- AgGaMn2Se4 [I-42m], on the lattice of AgCd2GaSe4: DFT (r2SCAN) lowest Γ-point phonon frequency excluding acoustic modes (imaginary reported as negative) 46.72 1/cm
- Ba2LaO6Ru [R-3], +0.75% biaxial strain in the (0001) plane: DFT (r2SCAN) (remark: not the ground state; without LO-TO splitting) highest-frequency Γ mode without LO–TO splitting 731 1/cm
- Ni4Zn3Al [I4/mmm]: PBEsol+DMFT maximum long-time d-shell magnetic moment in the paramagnetic phase 0.041 μB, maximum instantaneous local moment of a d shell 0.922 μB, mass enhancement factor 1.224
- ordered Ga0.75Al0.25Sb0.5As0.5 [Amm2]: mBEEF hole effective mass mh* harmonically averaged over directions 0.080 m0, mixing enthalpy with respect to Amm2 Ga3AlSb4 and Amm2 Ga3AlAs4 37.62 meV/atom
- HfNi4Si4Ta [Cmmm]: DFT (PBEsol) enthalpy of formation -0.70 eV atom⁻¹
- BeS2Zn [P-4m2], -1.5% biaxial strain in the (001) plane: hybrid DFT (HSE06) calculated band-gap energy 3.99 eV
- InV3 [Pm-3n], on the lattice of Ta3In: HSE12s density of states N(E) averaged over approximately EF ± 0.2 eV 0.359 states/eV per atom, near-EF spin polarization -4.06 %, largest local spin magnetic moment μ_spin 1.920 μB
- AgF6GaIn2 [P-3m1]: TASK (remark: doubtful) hole effective mass mh* harmonically averaged over directions 1.717 m0
- As3BrHg2 [C2/c]: DFT (PBEsol) volume per atom 25.1 Å^3/atom
- Li2O3Pt [C2/m]: TASK effective mass of electrons 1.50 m0
- AuGeAs2 [C2/m], +1.5% biaxial strain in the (010) plane: DFT-LDA density of states N(E) averaged over approximately EF ± 0.2 eV 0.358 states/eV per atom, mean Fermi velocity ⟨vF⟩ 8.867 10⁵ m/s
- stannite Cu2GeTe4Zn: PET-OMat-S+D3(BJ) (machine-learned potential) lowest Γ-point phonon frequency excluding acoustic modes (imaginary reported as negative) 46.67 1/cm, average lattice thermal conductivity at 300 K 7.819 W m⁻¹ K⁻¹, lattice contribution to the thermal conductivity normal to the c axis at 300 K 8.395 W m⁻¹ K⁻¹, lattice contribution to the c-axis thermal conductivity at 300 K 6.668 W m⁻¹ K⁻¹, average lattice thermal conductivity of the isotopically pure crystal at 300 K 8.011 W m⁻¹ K⁻¹; vs experiment: thermal conductivity 3.8 W/(m K) (295 K, less the electrons' part, room-temperature lattice conductivity)